compound, space group, case, theory, V/N [A^3/atom], measured
TlBiS2, R-3m, -, DFT (LDA), 25.4, "volume = 26.59 Å³/atom (295 K, diffraction)"
CdHgZnS3, P3m1, -3.6% biaxial strain in the (0001) plane, SevenNet-0 (machine-learned potential), 23.4, -
Cu2PbSnS5, P3m1, at 1 GPa, DFT (LDA), 17.8, -
Mg5ZnO6, C2/m, -, DFT (LDA), 9.2, -
romarchite (tin(II) oxide), -, +0.5% biaxial strain in the (001) plane, PBE+D3(BJ), 17.6, unstrained SnO (P4/nmm): volume = 17.46 Å³/atom (diffraction)
ordered Mg0.4Zn0.6O, Cm, +2.4% biaxial strain in the (001) plane, DFT-PBEsol, 12.0, -
zinc blende indium monoantimonide, -, +2% biaxial strain in the (001) plane, DFT-PBE, 37.5, unstrained InSb (F-43m): volume = 34.12 Å³/atom (diffraction)
HfTiO4, I-4m2, -, DFT (LDA), 12.3, -
GaAlP2, P-4m2, +1.5% biaxial strain in the (001) plane, PBE+D4, 20.5, -
InAuO, Cmme, -, DFT-PBEsol, 19.7, -
CsRbZrI6, F-43m, -, MACE-MPA-0 (machine-learned potential), 47.4, -
elemental tin (Sn), Fd-3m, at 8 GPa, GFN1-xTB (tight binding), 30.9, Sn (Fd-3m) at ambient pressure: volume = 34.19 Å³/atom (diffraction)
Hg2SSe, P-4m2, -, DFT-PBE, 28.9, -
Li2CoCl4, Cmmm, -, PET-OMat-S (machine-learned potential), 19.4, -
L12 FePd3, -, -, DFT (r2SCAN), 14.4, -
Zn2PCl, P3m1, -, PBE+D3(BJ), 22.0, -